Computed values

We ran r2SCAN on BaRe₂Si₂ (#70) and found that its average volume per atom is 21 Å³/atom.
When Cu3Sc2AlO6 (P63/mcm) is calculated with r2SCAN+U, the average volume per atom is 12 Å³/atom.
We ran r2SCAN+D4 on GeSiAs₂ (#160) and found that its average volume per atom is 24 Å³/atom.
When Sc₆Ir₂O (#14) is calculated with r2SCAN, the average volume per atom is 19 Å³/atom.
When ZrNbRu₄InSn (#123) is calculated with r2SCAN+rVV10, the average volume per atom is 16 Å³/atom.
We ran PBEsol on Ti₃Nb₃Ga₂ (#155) and found that its average volume per atom is 16 Å³/atom.
Experiment gives PbZrO3 (Pbam) a volume of 14.27 Å³/atom (100 K, diffraction). When lead zirconate (PbZrO₃) (#161) is calculated with r2SCAN+rVV10, the average volume per atom is 14 Å³/atom.
When zinc-blende aluminum phosphide (#216) is calculated with HSE06+D3, the average volume per atom is 20 Å³/atom.
When ZnGa3Al2As6 (P31m) is calculated with r2SCAN, the average volume per atom is 23 Å³/atom.
We ran r2SCAN on ScCu3Al2 (P63/mmc) and found that its average volume per atom is 14 Å³/atom.
We ran r2SCAN on Ti₄P₃S (#194) and found that its average volume per atom is 16 Å³/atom.
We ran r2SCAN on SrRhAl₄Si₂ (#123) and found that its average volume per atom is 18 Å³/atom.
We ran r2SCAN+U on La₂Mn₂O₇ (#227) and found that its average volume per atom is 12 Å³/atom.
When AgAlSi₂AsP₃ (#1) is calculated with r2SCAN, the average volume per atom is 20 Å³/atom.
When CuBe₁₈BSe₂₀ (#111) is calculated with HSE06, the average volume per atom is 17 Å³/atom.
When pyrochlore Y₂Pt₂O₇ is calculated with r2SCAN, the average volume per atom is 12 Å³/atom.
When MgTiAs₂O₆ (#156) is calculated with r2SCAN, the average volume per atom is 14 Å³/atom.
We ran r2SCAN on Hf₃TiPt₄ (#229) and found that its average volume per atom is 18 Å³/atom.
In the lab, Na4OI2 (I4/mmm) shows a volume of 25.03 Å³/atom (diffraction). We ran r2SCAN+rVV10 on Na₄OI₂ (#139) and found that its average volume per atom is 24 Å³/atom.
We ran r2SCAN on Li₄Mg₄Pt₂Au₂In₃Al (#35) and found that its average volume per atom is 17 Å³/atom.
When SnGe₂O₆ (#60) is calculated with HSE06, the average volume per atom is 10 Å³/atom.
We ran r2SCAN on Be₂Ge (#225) and found that its average volume per atom is 13 Å³/atom.
When TiV2O6 (P42/mnm) is calculated with r2SCAN, the average volume per atom is 10 Å³/atom.
We ran HSE06 on La₂ScGa₅O₁₂ (#5) and found that its average volume per atom is 13 Å³/atom.
Measurements on Cu2S (P43212) find a volume of 15.02 Å³/atom (diffraction). When copper(I) sulfide (Cu₂S) (#194) is calculated with HSE06+D3, the average volume per atom is 14 Å³/atom.
We ran HSE06 on GeSe2 (I-42d) and found that its average volume per atom is 29 Å³/atom.
When LaPdAs (P63/mmc) is calculated with r2SCAN, the average volume per atom is 22 Å³/atom.
We ran r2SCAN on RaSr₂PbTe₄ (#47) and found that its average volume per atom is 40 Å³/atom.
We ran r2SCAN on CoZn₂Al₆ (#139) and found that its average volume per atom is 16 Å³/atom.
When KBO2 (R-3c) is measured, the volume is 14.37 Å³/atom (diffraction). We ran r2SCAN on KBO2 (R-3c) and found that its average volume per atom is 14 Å³/atom.
We ran r2SCAN+rVV10 on B₃ON₂H (#8) and found that its average volume per atom is 10 Å³/atom.
When Ca2O (Fm-3m) is calculated with r2SCAN, the average volume per atom is 18 Å³/atom.